1. TaRuCoAl [P4mm], +0.75% biaxial strain in the (001) plane: GGA-PBEsol calculated band gap 0.00 eV
2. Al$_2$GaAs$_3$ [P3m1], -2% (11$\bar{2}$0) biaxial strain: HSE06@PBE calculated band gap 1.74 eV
3. Cd$_2$BaP$_2$ [P$\bar{3}$m1], -0.5% (11$\bar{2}$0) biaxial strain: WC calculated band gap 0.53 eV [lab value: unstrained Cd2BaP2 (P-3m1): band gap = 1.46 eV (powder, photoluminescence)]
4. HfTi3O8 [C2/m], -0.75% uniaxial strain along [001]: HSE calculated band gap 3.43 eV
5. ordered WS$_{1.5}$Se$_{0.5}$ [Cm], under uniaxial strain of -1.5% in the [010] direction, other dimensions fixed: HSE06@PBE calculated band gap 1.33 eV
6. Al6N5P [Cm]: GGA-PBE calculated band gap 0.58 eV
7. AlSc$_2$YN$_4$ [I$\bar{4}$m2]: GGA-PBE calculated band gap 0.37 eV
8. ordered Hf$_{0.75}$Zr$_{0.25}$C [P4/mmm], in the unit cell of Hf$_3$TiC$_4$: GGA-PBEsol calculated band gap 0.00 eV
9. cubic SrTiO3 [Pm-3m], -1.2% uniaxial strain along [110]: GW (G₀W₀@LDA) calculated band gap 3.36 eV [lab value: unstrained SrTiO3 (Pm-3m): band gap = 3.1 eV (powder, diffuse reflectance)]
10. B$_2$AlSb$_3$ [C222$_1$]: HSE06@PBE calculated band gap 0.89 eV
11. Ga$_2$Sc$_2$Mg [P4/mbm], (001) biaxial strain, ε$_∥$ = +1.5%, ε$_⊥$ = 0: r²SCAN calculated band gap 0.00 eV
12. MoN [P6$_3$/mmc]: r2SCAN+D3(BJ) calculated band gap 0.00 eV [lab value: MoN (hexagonal, ordered, P63mc): band gap = 0 eV (a metal, no gap)]